TmNi10Si2 (P4/nmm): theory against experiment

Lattice constant a
- lab: 8.168 Å (diffraction)
- calculated, PBE: 8.135 Å

Volume
- lab: 11.94 Å³/atom (diffraction)
- calculated, r2SCAN: 11.55 Å³/atom
- calculated, PBE: 11.85 Å³/atom

Lattice constant c
- lab: 4.654 Å (diffraction)
- calculated, PBE: 4.656 Å